DFT results

rhombohedral BaTiO3, (10-10)-plane biaxial strain: +2% by DFT-PBEsol => lowest optical phonon at the zone centre (negative if imaginary) 148.9 cm⁻¹, mean lattice thermal conductivity at 300 K 5.615 W/(m K), lattice thermal conductivity across the c axis at 300 K 5.868 W/(m K), lattice thermal conductivity along the c axis at 300 K 5.111 W/(m K), mean lattice thermal conductivity at 300 K with a single isotope of each element 5.635 W/(m K); vs measured: unstrained BaTiO3 (P4mm): thermal conductivity = 2.9 W/(m K) (322 K), thermal conductivity = 4.2 W/(m K) (single crystal, in the basal plane, 295 K, scanning thermal microscopy), thermal conductivity = 2.6 W/(m K) (single crystal, along c, 295 K, frequency-domain thermoreflectance)
V2CuS4 in Imm2, at 10 GPa by DFT-PBEsol => lowest optical phonon at the zone centre (negative if imaginary) -36.96 cm⁻¹
TaNb3As2P2 in Cm, (001)-plane biaxial strain: -3.6% by DFT-PBEsol => lowest optical phonon at the zone centre (negative if imaginary) 141.4 cm⁻¹
Sc6Al2O in Fm-3m by DFT-HSE06 => lowest optical phonon at the zone centre (negative if imaginary) 103.5 cm⁻¹
Pb2Nb2O7 in Cmc2_1 by DFT-HSE06 => lowest optical phonon at the zone centre (negative if imaginary) 23.51 cm⁻¹
InGaS3 in Cmc2_1, uniaxial strain ∥ [100]: -3% by MACE-MPA-0+D3(BJ) (machine-learned potential) => lowest optical phonon at the zone centre (negative if imaginary) 44.93 cm⁻¹
chalcopyrite ZnSnN2 by DFT-PBEsol => lowest optical phonon at the zone centre (negative if imaginary) 136.6 cm⁻¹
Hg3ZnSTe3 in R3m, (11-20)-plane biaxial strain: +2.4% by DFT-PBEsol => lowest optical phonon at the zone centre (negative if imaginary) 14.86 cm⁻¹
MoIrGeSi in P4mm by DFT-PBEsol => lowest optical phonon at the zone centre (negative if imaginary) 66.25 cm⁻¹, resistivity from phonons at 300 K (in the basal plane) 28.10 μΩ cm, resistivity from phonons at 300 K (along c) 30.25 μΩ cm, electron-phonon coupling constant λ 0.963, electrons' mean free path at 300 K 2.956 nm
TiIrGeSi in P4mm by DFT-PBEsol => lowest optical phonon at the zone centre (negative if imaginary) 79.17 cm⁻¹
TiNi5 in Cmmm, -1% uniaxial strain along [001] by MACE-MPA-0 (machine-learned potential) => lowest optical phonon at the zone centre (negative if imaginary) 148.2 cm⁻¹
Rb2VCl3F in Immm, uniaxial strain ∥ [001]: +2.4% by DFT-r2SCAN (remark: not the ground state) => lowest optical phonon at the zone centre (negative if imaginary) 48.25 cm⁻¹
TlGeI3 in R-3, keeping the TlSnI3 lattice by DFT-HSE06 => lowest optical phonon at the zone centre (negative if imaginary) 14.17 cm⁻¹
Mn2OSe in I-42d by DFT-r2SCAN (remark: not the ground state) => lowest optical phonon at the zone centre (negative if imaginary) 73.54 cm⁻¹
Ba2PtCu in Amm2 by DFT-r2SCAN => lowest optical phonon at the zone centre (negative if imaginary) 63.58 cm⁻¹
Cs3LaY2S6 in Cm by DFT-PBEsol => lowest optical phonon at the zone centre (negative if imaginary) 56.54 cm⁻¹, mean electronic relative permittivity 5.136, long-wavelength refractive index (mean over directions) 2.266
Zr2Pt2GaSb in I-42d by DFT-r2SCAN => lowest optical phonon at the zone centre (negative if imaginary) 98.73 cm⁻¹, mean lattice thermal conductivity at 300 K 12.03 W/(m K), lattice thermal conductivity across the c axis at 300 K 12.05 W/(m K), lattice thermal conductivity along the c axis at 300 K 11.98 W/(m K), mean lattice thermal conductivity at 300 K with a single isotope of each element 12.26 W/(m K)
MoNi2Al in P4/mmm by BEEF-vdW => lowest optical phonon at the zone centre (negative if imaginary) 155.6 cm⁻¹
HfSe2Br2 in C2/m by r²SCAN+D3(BJ) => lowest optical phonon at the zone centre (negative if imaginary) 54.88 cm⁻¹
Ba3PbSn2O9 in P-3m1 by DFT-HSE06 => lowest optical phonon at the zone centre (negative if imaginary) 76.56 cm⁻¹
H3SBr in R3m by optB88-vdW => lowest optical phonon at the zone centre (negative if imaginary) 122.9 cm⁻¹
K5AgO2S in P4/mmm by SevenNet-l3i5 (machine-learned potential) => lowest optical phonon at the zone centre (negative if imaginary) 33.55 cm⁻¹
LiGaSSe in I2_12_12_1 by PBEsol+D3 => lowest optical phonon at the zone centre (negative if imaginary) 79.30 cm⁻¹
ZrRhNiCu in Pmmm, uniaxial strain ∥ [001]: +1.5% by DFT-r2SCAN => lowest optical phonon at the zone centre (negative if imaginary) 149.4 cm⁻¹